First-principles data

Task: estimate the r2SCAN+U result for CuRhO2 (P63/mmc).
Answer: theoretical minimum direct band gap 1.46 eV

Q: What does HSE06 give for In2Ga5Sb3Te6 (F222)?
A: The theoretical minimum direct band gap is 0.88 eV, the volumetric mass density is 5.42 g/cc and the formation energy ΔE_cp relative to the most competing phases is 42 meV atom⁻¹.

Task: estimate the r2SCANh result for PbSc2O4 (Pnma).
Answer: theoretical minimum direct band gap 4.00 eV, theoretical E_gap with SO coupling 3.30 eV, volumetric mass density 6.73 g/cc and formation energy ΔE_cp relative to the most competing phases 89 meV atom⁻¹

Task: estimate the HSE06 result for Mg2NiO3 (P-3m1).
Answer: theoretical minimum direct band gap 5.36 eV

Task: estimate the r²SCAN result for Hf2TiGeO8 (I-42m).
Answer: theoretical minimum direct band gap 2.54 eV

Task: estimate the HSE06 result for Ta2V4O9 (P-3c1).
Answer: theoretical minimum direct band gap 2.28 eV and theoretical E_gap with SO coupling 2.15 eV

Q: What does HSE06 give for half-Heusler ScNiSb (F-43m)?
A: The theoretical minimum direct band gap is 1.55 eV.

Q: What does HSE06+D3 give for SnS (Ama2)?
A: The theoretical minimum direct band gap is 1.01 eV, the volumetric mass density is 5.52 g/cc and the formation energy ΔE_cp relative to the most competing phases is 17 meV atom⁻¹.
Experiment gives SnS (herzenbergite, Pnma) a density of 5.2 g/cm³ (from X-ray cell). Experiment gives SnS (orthorhombic, Pnma) a smallest direct gap of 1.3 eV (approximate).

Q: What does HSE06 give for BaMg3GeN4 (Cm)?
A: The theoretical minimum direct band gap is 2.72 eV.

Task: estimate the HSE06 result for Hg2AsF6 (P321).
Answer: theoretical minimum direct band gap 2.53 eV and theoretical E_gap with SO coupling 2.31 eV

Task: estimate the HSE06 result for 3R-MoSe2.
Answer: theoretical minimum direct band gap 1.89 eV and theoretical E_gap with SO coupling 1.37 eV
In experiments on MoSe2 (3-layer polytype, R3m), the optical gap is 1.51 eV (nanostructure, 2 layers, photoluminescence). In experiments on MoSe2 (P63/mmc), the smallest direct gap is 1.54 eV (spectroscopic ellipsometry).

Q: What does HSE06 give for Dy2ScAlTeSe5 (Cm) (remark: 4f levels left out)?
A: The theoretical minimum direct band gap is 0.97 eV.

Q: What does HSE06 give for NbPtGa (F-43m)?
A: The theoretical minimum direct band gap is 1.07 eV, the theoretical E_gap with SO coupling is 0.92 eV, the volumetric mass density is 10.94 g/cc and the formation energy ΔE_cp relative to the most competing phases is -19 meV atom⁻¹.

Task: estimate the HSE06 result for CaAl2SiS6 (P1).
Answer: theoretical minimum direct band gap 4.27 eV

Q: What does HSE06 give for LaNdAl2O6 (R32) (remark: 4f levels left out)?
A: The theoretical minimum direct band gap is 5.69 eV and the theoretical E_gap with SO coupling is 5.64 eV.

Q: What does HSE06 give for SbAsSe3 (P21/c)?
A: The theoretical minimum direct band gap is 1.91 eV.